Calculated properties

1. BeCN2 in Cmc21: HSE06 calculated minimum direct band gap 3.51 eV, calculated density 2.71 g/cm3, E$_{compound}$ − E$_{competing}$ phases -53 meV atom⁻¹
2. BiPSeS$_3$ in #2: HSE06 calculated minimum direct band gap 2.48 eV
3. LiGeF$_3$ in #186: PBE calculated minimum direct band gap 5.08 eV
4. InBi$_2$PSe$_3$ in #160: HSE06 calculated minimum direct band gap 1.22 eV
5. CaK$_2$Ge$_2$Te$_2$O$_{12}$ in #148: HSE06+D3 calculated minimum direct band gap 5.44 eV, calculated density 4.81 g/cm3, E$_{compound}$ − E$_{competing}$ phases 3 meV atom⁻¹
6. AuLaOTe in #129: HSE06 calculated minimum direct band gap 1.63 eV
7. InPS$_4$ in #7: HSE06 calculated minimum direct band gap 3.39 eV; vs expt.: InPS4 (I-4): band gap 3.44 eV
8. defect chalcopyrite zinc aluminum telluride: HSE06 calculated minimum direct band gap 2.53 eV, calculated E$_g$^SOC 2.23 eV
9. SrLa2Sc2O7 in I4/mmm: HSE06 calculated minimum direct band gap 5.07 eV
10. CdBiSe$_2$I in #12: HSE06 calculated minimum direct band gap 2.04 eV
11. RbSbF6 in R-3: r2SCAN calculated minimum direct band gap 6.27 eV
12. ZrTi2S6 in P-31m: HSE06 calculated minimum direct band gap 1.59 eV
13. PdCs$_2$ClF$_3$ in #38: HSE06 calculated minimum direct band gap 3.90 eV
14. CsZnSb(SO4)3 in P63: r2SCAN calculated minimum direct band gap 4.53 eV
15. Ag$_2$SO$_4$ (silver(I) sulfate) in #68: HSE06 calculated minimum direct band gap 3.26 eV
16. distorted infinite-layer FeCaO$_2$: HSE06 calculated minimum direct band gap 2.91 eV, calculated density 4.15 g/cm3
17. KNO$_3$ (nitrate of potash) in #15: HSE06 calculated minimum direct band gap 5.19 eV
18. indium rhodium fluoride (InRhF$_6$) in #148: HSE06 calculated minimum direct band gap 4.10 eV
19. KBi(IO3)4 in Cc: HSE06 calculated minimum direct band gap 4.47 eV
20. magnesium zinc tantalum oxide (Mg$_5$Zn$_3$Ta$_4$O$_{18}$) in #143: HSE06 calculated minimum direct band gap 5.40 eV
21. platinum tin sulfide (PtSnS) in #146: HSE06 calculated minimum direct band gap 1.57 eV
22. lithium zinc gold chloride (LiZnAuCl$_4$) in #3: r²SCAN+rVV10 calculated minimum direct band gap 3.61 eV
23. KBe$_2$(BO$_3$)F$_2$ (potassium fluoroboratoberyllate) in #155: r2SCAN calculated minimum direct band gap 6.95 eV; vs expt.: optical gap 9.7 eV (7 K, lowest)
24. HgSnB$_2$O$_6$ in #148: HSE06 calculated minimum direct band gap 3.81 eV
25. wurtzite MgS in P63mc: HSE06 calculated minimum direct band gap 4.54 eV
26. strontium hafnium nitride (SrHfN$_2$) in #194: HSE06 calculated minimum direct band gap 2.01 eV
27. GaSiAs in #156: r2SCAN calculated minimum direct band gap 1.13 eV
28. SnSO4 in C2: HSE06 calculated minimum direct band gap 4.67 eV
29. indium aluminum iodide (InAlI$_4$) in #88: HSE06 calculated minimum direct band gap 3.33 eV
30. thallium cadmium selenide (Tl$_2$CdSe$_4$) in #82: HSE06 calculated minimum direct band gap 0.91 eV; vs expt.: band gap 0.84 eV (thiogallate type)
31. KGeSiH in #156: HSE06 calculated minimum direct band gap 2.26 eV
32. Rb2NaTlF6 in Fm-3m: HSE06 calculated minimum direct band gap 5.69 eV